DFT results

When manganese iron zirconium telluride (MnFe2ZrTe2) (P-4m2) is calculated with PBE, the magnetic moment is 0.50 μB per atom.

When ThNi2H2 (P6/mmm) is calculated with r2SCAN, the volume is 11.3 Å³ per atom. In experiments on it, the volume is 10.25 Å³/atom (diffraction).

When neodymium copper silicide (NdCuSi) (P63/mmc) is calculated with PBE (remark: 4f levels left out), the computed band gap is 0.00 eV.

When defect pyrochlore RbNiCrF6 (Imma) is calculated with r²SCAN+U+rVV10, the largest atomic moment is 2.38 μB, the magnetisation is 0.09 T and the lead of parallel spins over the best other order is -8 meV per magnetic atom.

We ran PBE on holmium tantalum tungsten carbide (HoTa3WC5) (P63mc) and found that its formation energy is -0.41 eV per atom.

When rubidium lithium iron oxide (Rb10Li4Fe5O20) (Cmc21) is calculated with r²SCAN+U, the formation energy is -1.55 eV per atom.

We ran PBEsol+U+V on nickel chromite (I41md) (element: Ni) and found that its mean U by linear response is 7.96 eV, its mean V to the ligands by linear response is 1.13 eV and its d share of the valence-band top by PBEsol+U+V is 29 %.

We ran r2SCAN on intermetallic TiAuIn (F-43m) and found that its density is 9.60 g/cm³, its energy above competing phases is -2 meV/atom and its cohesive energy is 3.89 eV/atom.

When zirconium iridium tin selenide (Zr2Ir2SnSe) (I-42d) is calculated with PBE, the volume is 20.8 Å³ per atom.

We ran r²SCAN+U fit to orders, Monte Carlo on Sr2NiPoO6 (P21/c) (transition: Néel) and found that its Néel temperature by the fit to orders is 63 K.

When iron iridium gallium arsenide (Fe4Ir2GaAs) (P-4m2) is calculated with PBE, the formation energy is -0.07 eV per atom.

When Na2SiSe3 (Cmc21) is calculated with HSE06, the computed least direct gap is 3.38 eV.

We ran r2SCAN on lithium copper selenide (Li3CuSe2) (Ibam) and found that its formation energy is -1.07 eV per atom.

When intermetallic KSmAu4 (F-43m) is calculated with r2SCAN (remark: 4f moments left out), the magnetic moment is 0.00 μB per atom.

We ran r2SCAN on ScFeCo (Imma) and found that its volume is 14.3 Å³ per atom.

We ran r²SCAN+rVV10 on lithium perchlorate (P-1) and found that its volume is 12.0 Å³ per atom. Experiment gives LiClO4 (Pnma) a volume of 11.91 Å³/atom (173 K, diffraction).